Computed values

- MgHfO2 (space group P63/mmc): DFT (r2SCAN) E_f -2.73 eV atom⁻¹
- RuSiS (space group #31): DFT (r2SCAN) ρ_calc 5.89 g/cm³, energy relative to the most stable decomposition products 143 meV atom⁻¹, cohesive energy 5.19 eV atom⁻¹
- Hg2TeI2 (space group #9): r2SCAN with spin-orbit coupling r2SCAN+SOC band gap 1.59 eV
- UCu2Si2 (space group I4/mmm): DFT-PBE average volume per atom 15.8 Å³ per atom; vs experimental value: volume 15.75 Å³/atom (diffraction)
- MoKrI3 (space group Pmma): r2SCAN+rVV10 average volume per atom 38.0 Å³ per atom
- AlVIr2 (space group #225): DFT-PBE maximum atomic magnetic moment μ_max 1.26 μ_B, Js 0.40 T, unsigned degree of spin polarisation at EF 86 %, energetic preference for ferromagnetism over the lowest-lying alternative ordering 55.2 meV per magnetic atom
- BaF (space group #225): DFT-PBE ρ_calc 5.46 g/cm³, energy relative to the most stable decomposition products 412 meV atom⁻¹, cohesive energy 4.03 eV atom⁻¹, N(EF) 0.64 per eV per atom
- Pt3Pd (space group #139): DFT-PBE average volume per atom 15.5 Å³ per atom
- TiCu3O4 (space group #2): DFT (r2SCAN) ρ_calc 5.31 g/cm³, cohesive energy 5.05 eV atom⁻¹
- ScHfIr8 (space group P4/m): DFT (r2SCAN) magnetic moment per atom 0.00 μ_B/atom
- Li2SrCa2 (space group P42/mnm): DFT-PBE ρ_calc 1.68 g/cm³, energy relative to the most stable decomposition products 13 meV atom⁻¹, cohesive energy 1.73 eV atom⁻¹, N(EF) 0.79 per eV per atom
- BaPt4Ge4 (space group P42/nmc), no spin: DFT (r2SCAN) calculated Eg 0.00 eV
- cubic double perovskite RuCrSr2O6: DFT (r2SCAN) maximum atomic magnetic moment μ_max 2.14 μ_B, Js 0.00 T, energetic preference for ferromagnetism over the lowest-lying alternative ordering -330 meV per magnetic atom
- GdSI (space group #59): r2SCAN+rVV10 magnetic moment per atom 0.00 μ_B/atom
- BaN2H4 (space group #107): DFT (r2SCAN) ρ_calc 3.49 g/cm³, energy relative to the most stable decomposition products 85 meV atom⁻¹, cohesive energy 3.51 eV atom⁻¹; vs experimental value: BaN2H4 (Cc): density 3.38 g/cm³ (pycnometry)
- Mn3Ca2Sb2O12 (space group #148): DFT (r2SCAN) (remark: the magnetic order is undecided) magnetic moment per atom 0.00 μ_B/atom
- C40 VSi2 (space group P6422): DFT-PBE ρ_calc 4.64 g/cm³, energy relative to the most stable decomposition products -151 meV atom⁻¹, cohesive energy 5.32 eV atom⁻¹, N(EF) 0.70 per eV per atom; vs experimental value: density 4.6 g/cm³ (300 K)
- Ni3CdCs4F12 (space group #166): DFT-PBE magnetic moment per atom 0.00 μ_B/atom
- Bi5MgPr3 (space group #193): DFT (r2SCAN) compression modulus 56 GPa
- Cr2Fe3LiO8 (space group #44): r2SCAN+U magnetic moment per atom 0.36 μ_B/atom; vs experimental value: Li0.5Fe1.5CrO4 (alloy, spinel): saturation moment per atom 0.12 μB (0 K)
- ferroelectric NaNO2: r2SCAN+rVV10 G 13 GPa, Young's modulus 35 GPa
- InCd2AgSe4 (space group #112): hybrid DFT (HSE06) calculated Eg 1.11 eV
- Be2ZnSe3 (space group #36): hybrid DFT (HSE06) calculated Eg 3.96 eV
- LiAlS2 (space group Pna21): r2SCAN+rVV10 ρ_calc 2.07 g/cm³, cohesive energy 4.35 eV atom⁻¹